First-principles data

## Cr1 Fe2 Ni2 (No. 2)
DFT (r2SCAN) results
magnetic moment: 0.7 μB per atom

## Y2UAs3 (I4/mmm)
DFT (r2SCAN) results
magnetic moment: 0.4 μB per atom

## AuNpI6 (C2/m)
r2SCAN+rVV10 results
magnetic moment: 0.3 μB per atom

## Ac1 Li2 O6 Pu1 (No. 148)
r2SCAN+U results
magnetic moment: 0.0 μB per atom

## Y4Co3Ga (Pmm2)
DFT (r2SCAN) results
magnetic moment: 0.1 μB per atom

## Cl6 Ir1 K1 Ni1 (No. 149)
r2SCAN+U+rVV10 results
magnetic moment: 0.2 μB per atom

## RhPt3 (P4/mmm)
DFT (r2SCAN) results
magnetic moment: 0.5 μB per atom

## Cs3 Np2 Pa1 S6 (No. 12)
r2SCAN+rVV10 results
magnetic moment: 0.0 μB per atom

## Ag1 Bi1 F5 (No. 15)
DFT (r2SCAN) results
magnetic moment: 0.0 μB per atom

## Br1 Fe1 Th1 (No. 164)
r2SCAN+rVV10 results
magnetic moment: 0.4 μB per atom

## Ca1 Fe1 La1 O6 W1 (No. 1)
r2SCAN+U results
magnetic moment: 0.0 μB per atom

## Ca3 Mo1 N3 (No. 176)
DFT (r2SCAN) results
magnetic moment: 0.1 μB per atom

## Al2 Fe1 Ru1 (No. 10)
DFT (r2SCAN) results
magnetic moment: 0.0 μB per atom

## Li4 Mn1 S8 Ti3 (No. 166)
DFT (r2SCAN) results
magnetic moment: 0.0 μB per atom

## Gd7 Lu1 O12 (No. 24)
DFT (r2SCAN) results
magnetic moment: 0.3 μB per atom

## Cu3 Fe4 Mg1 O12 (No. 204)
r2SCAN+U results
magnetic moment: 0.5 μB per atom

## La6Pt2AuN (P21/c)
DFT (r2SCAN) results
magnetic moment: 0.1 μB per atom

## Br4 Co1 Na1 Rb1 (No. 11)
r2SCAN+U+rVV10 results
magnetic moment: 0.0 μB per atom

## Cu9 Gd1 Mg2 (No. 194)
DFT (r2SCAN) results
magnetic moment: 0.0 μB per atom
observed: saturation moment per atom 0.5833 μB (single crystal, in a saturating field, magnetisation isotherm)

## Nb1 S4 Ta2 Te2 (No. 156)
r2SCAN+rVV10 results
magnetic moment: 0.1 μB per atom

## Al1 In1 La1 (No. 62)
DFT (r2SCAN) results
magnetic moment: 0.1 μB per atom

## Ge1 Rh1 Si1 Y2 (No. 12)
DFT (r2SCAN) results
magnetic moment: 0.1 μB per atom

## Fe2 La1 Si2 Y1 (No. 99)
DFT (r2SCAN) results
magnetic moment: 0.0 μB per atom

## Ce1 Rb3 Se6 U2 (No. 12)
r2SCAN+rVV10 results
magnetic moment: 0.6 μB per atom

## Mn2 Ni9 Te1 (No. 123)
DFT (r2SCAN) results
magnetic moment: 1.0 μB per atom

## In2 La6 Sb1 (No. 189)
DFT (r2SCAN) results
magnetic moment: 0.6 μB per atom

## Sc3 Y2 (No. 139)
DFT (r2SCAN) results
magnetic moment: 0.0 μB per atom

## AgAuHF6 (P1)
DFT (r2SCAN) results
magnetic moment: 0.0 μB per atom

## Ce1 O9 Pu2 Rb3 (No. 8)
r2SCAN+U results
magnetic moment: 0.0 μB per atom

## Ca1 Hf1 Mn2 O6 (No. 146)
r2SCAN+U results
magnetic moment: 0.8 μB per atom

## Cs1 P4 Rb4 (No. 12)
r2SCAN+rVV10 results
magnetic moment: 0.0 μB per atom

## F8 H2 Pb1 Rh1 (No. 12)
r2SCAN+rVV10 results
magnetic moment: 0.0 μB per atom